First-principles data

At the PBE+D3(BJ) level, GaNbSe4 [P2/m] (+1.6% biaxial strain in the (100) plane, other dimensions held) shows a density of states within about 0.2 eV of the Fermi energy of 0.360 states/eV per atom, a strain-induced change in total energy of 3.896 meV per atom and an average in-plane normal stress (+ tensile, − compressive) of 1.839 GPa. According to GGA-PBEsol, AlAs2In [F-43m] (with the lattice vectors of InAlP2) has a calculated lowest direct bandgap of 0.807 eV. According to GGA-PBEsol, 2H-silicon carbide [P6_3mc] (uniaxial [11-20] strain of -1%) has a volume of 10.3 Å^3/atom. In experiments on unstrained SiC (P63mc), the volume is 10.34 Å³/atom (diffraction). According to rSCAN, Al4S3Se [P3m1] (with the lattice vectors of Ga4SeS3) has a calculated lowest direct bandgap of 2.650 eV.